Computed values

According to LDA, Na2TaNbO6 (space group R-3) has a mean atomic volume of 11.5 Å³ per atom. According to LDA, a sheet of PbTiBr6 (uniaxially strained by +0.8% along a shortest lattice vector) has a hole effective mass (harmonic mean over directions) of 0.908 m₀, an elastic strain energy of 0.033 meV/atom and a uniaxial stress (tension positive) of 0.046 N/m. According to r²SCAN, orthorhombic cobalt ditelluride (space group Pnnm) has a mean density of states in a window of roughly ±0.2 eV centred on EF of 0.922 states/eV per atom. At the LDA level, Tl3AsSe2S (space group Cm) (uniaxially strained by -1.6% along [001]) shows an elastic strain energy of 0.622 meV/atom and a tension-positive uniaxial stress of -0.475 GPa. According to rSCAN, half-Heusler lithium zinc phosphide has a min. optical phonon freq. at Γ (imag. as negative) of 233.6 1/cm. At the MS2 level, antifluorite lithium sulfide (biaxial ε∥ = +2%, (001) plane) shows a mean atomic volume of 15.7 Å³ per atom. Measurements on unstrained Li2S (Fm-3m) find a volume of 15.62 Å³/atom (diffraction). According to PBEsol, SiSn (space group Cm) (biaxial ε∥ = -1%, (001) plane) has a mean atomic volume of 26.4 Å³ per atom. At the PET-MAD-S 1.6 (machine-learned potential) level, Mg5Se2Te3 (space group R3m) (remark: without LO-TO splitting) shows a highest-frequency Γ mode without LO–TO splitting of 321 1/cm. According to PET-MAD-S 1.6 (machine-learned potential), Sn6GePb9 (space group R3m) has a c44 of 12.21 GPa, a VRH Poisson's ratio of 0.328, a polycrystalline longitudinal sound velocity of 2.762 km s⁻¹, a polycrystalline transverse sound velocity of 1.399 km s⁻¹ and a Debye temperature (elastic) of 138.9 K. At the PBE level, Ti2TaNbCo8 (space group R3m) (P = 7.5 GPa) shows a mean atomic volume of 12.0 Å³ per atom. At the PBE level, β-tridymite silica (biaxial ε∥ = -3%, (11-20) plane) shows an average electron effective mass of 0.59 m₀. When SiO2 (amorphous) is measured, the electron mass is 0.5 m_e (film, tunnelling effective mass, thermally grown thin oxide, Fowler-Nordheim tunnelling). At the optB88-vdW level, Li5TaO5 (space group C2/m) (under uniaxial strain of +1.6% in the [100] direction, other dimensions fixed) shows an elastic strain energy of 1.272 meV/atom and a tension-positive uniaxial stress of 2.499 GPa. At the LDA level, GeSiO4 (space group P21/c) (biaxial ε∥ = -1.2%, (010) plane) shows a calculated min. direct gap of 2.661 eV. According to PBE, C15 CaPd2 (space group Fd-3m) has a bulk modulus B0 of 94 GPa. According to PBE, a sheet of TiSnS2Se2 (strained -1% along both in-plane axes) has a calculated energy gap of 0.00 eV. At the PET-MAD-S 1.6+D3(BJ) (machine-learned potential) level, W2Mo2Se7Te (space group P3m1) (-4.5% biaxial strain in the (0001) plane) shows a mean atomic volume of 19.8 Å³ per atom.